Calculated properties

## trigonal Mo2Ti2CN3 (P3m1), -1.5% uniaxial strain along [0001]
PET-OMat-S (machine-learned potential) results
volume: 10.0 Å³ per atom

## monoclinic VBrCl (Cm)
HSE results
largest spin moment on one atom: 2.460 μB

## tetragonal Cu2LaGe2 (I4/mmm)
GGA-PBEsol results
density of states within about 0.2 eV of the Fermi level: 0.280 states/eV per atom
Drude plasma energy (mean over directions): 5.063 eV
Drude plasma energy (in the basal plane): 4.925 eV
Drude plasma energy (along c): 5.329 eV
resistivity times mean free path, ρλ (mean over directions): 14.90 10⁻¹⁶ Ω m²
resistivity times mean free path, ρλ (in the basal plane): 16.41 10⁻¹⁶ Ω m²

## orthorhombic TaCrS4 (Cmmm)
GGA-PBEsol results
density of states within about 0.2 eV of the Fermi level: 0.414 states/eV per atom
spin polarisation near the Fermi level: 38.83 %
largest spin moment on one atom: 2.396 μB

## Ruddlesden-Popper SnSr2O4 (I4/mmm), +0.75% biaxial strain in the (001) plane
rigid-ion Morse (force field) results
energy relative to the unstrained cell: 1.176 meV/atom
mean in-plane stress, positive in tension: 1.642 GPa

## trigonal ZnCdMgO3 (P3m1), +0.75% uniaxial strain along [1-100]
GGA-PBE results
mean electron effective mass: 0.19 electron masses

## HfZrGe2S8 (P2)
GGA-PBE results
volume: 26.2 Å³ per atom

## hexagonal GaLiSe2 (P-6m2)
DFT-LDA results
remark: doubtful: it includes the strain energy of another functional's geometry
formation energy: -0.36 eV per atom

## InGa5Al2Se8 (P3m1)
PBE0@PBE results
calculated smallest direct gap: 2.243 eV

## HfFe2 (Fd-3m)
GGA-PBEsol results
density of states within about 0.2 eV of the Fermi level: 0.815 states/eV per atom
spin polarisation near the Fermi level: -4.48 %
largest spin moment on one atom: 1.721 μB

## MnP-type NiSi (Pnma)
r²SCAN results
lattice constant a: 5.130 Å
lattice constant b: 3.329 Å
lattice constant c: 5.573 Å
density: 6.057 g/cm³
mean distance to the nearest neighbour: 2.264 Å
shortest distance from Si to its first shell of neighbours: 2.264 Å
experiment: a = 5.15, b = 3.35, c = 5.6 Å (powder, X-ray diffraction, on the paper's own axes), density = 5.92 g/cm³ (orthorhombic, theoretical density)

## InB3Al2N6 (P3m1)
SevenNet-0 (machine-learned potential) results
bulk modulus: 194 GPa

## monoclinic CdCu5O6 (Cm)
GGA-PBEsol results
formation energy: -0.53 eV per atom

## HfZrC2 (R-3m)
vdW-DF-cx results
remark: doubtful: it includes the strain energy of another functional's geometry
formation energy: -1.05 eV per atom

## trigonal GaBNP (P3m1)
DFT-LDA results
density of states within about 0.2 eV of the Fermi level: 0.165 states/eV per atom
mean Fermi velocity: 11.65 10⁵ m/s

## tetragonal Pt2GeSi (P4/mmm)
LAK results
density of states within about 0.2 eV of the Fermi level: 0.465 states/eV per atom
mean Fermi velocity: 6.547 10⁵ m/s

## monoclinic H12CrN4Cl2I (C2/m)
LAK results
remark: doubtful: it includes the strain energy of another functional's geometry
formation energy: -0.71 eV per atom

## orthorhombic AlInPSb (Pmm2)
GGA-PBE results
remark: without LO-TO splitting
highest zone-center phonon frequency: 350 cm⁻¹

## cubic Cr2MgS4 (Fd-3m), at 5 GPa
WC results
largest spin moment on one atom: 2.711 μB

## monoclinic AlGa2As3 (Cm)
PW91 results
calculated band gap: 0.56 eV

## tetragonal RuSrO3 (I4/mcm), -1% biaxial strain in the (001) plane
MACE-MPA-0 (machine-learned potential) results
energy relative to the unstrained cell: 1.364 meV/atom
mean in-plane stress, positive in tension: -1.763 GPa

## Ga2Te2S, isolated sheet
GGA-PBE results
formation energy: -0.22 eV per atom

## WSe3 (P4/mbm), -1.5% biaxial strain in the (001) plane
GFN1-xTB (tight binding) results
remark: doubtful: it relaxed to a cell whose proportions differ from the given one's by over 8%
calculated smallest direct gap: 0.667 eV

## cubic ZrV (Pm-3m)
CHGNet 0.3.0 (machine-learned potential) results
remark: not the ground state
shear modulus (Hill average): 24.69 GPa
Young's modulus (Hill average): 69.98 GPa
elastic constant C11: 175.2 GPa
elastic constant C12: 123.6 GPa
elastic constant C44: 23.96 GPa
Poisson's ratio (Hill average): 0.417

## InB3N4 (C2/m)
rev-vdW-DF2 results
volume: 10.5 Å³ per atom

## rhombohedral NaAsNCl (R3m)
GGA-PBEsol results
volume: 15.8 Å³ per atom

## wurtzite MgSe (P63mc), +1.5% biaxial strain in the (11-20) plane
GGA-PBEsol results
volume: 26.5 Å³ per atom

## monoclinic Ag4SiCO6 (C2)
GGA-PBE results
mean electron effective mass: 0.55 electron masses

## orthorhombic SnSi11 (C222), -1.5% biaxial strain in the (001) plane
r²SCAN results
remark: doubtful
energy relative to the unstrained cell: 5.540 meV/atom

## trigonal GaAl2Sb2As (P3m1)
r²SCAN results
remark: doubtful: it includes the strain energy of another functional's geometry
formation energy: -0.31 eV per atom

## Mn2SnS4 (Cmmm), +2.4% biaxial strain in the (001) plane
GGA-PBEsol results
remark: doubtful
density of states within about 0.2 eV of the Fermi level: 0.074 states/eV per atom

## NaNbO3 (R3c)
GGA-PBEsol results
mean electronic relative permittivity: 5.418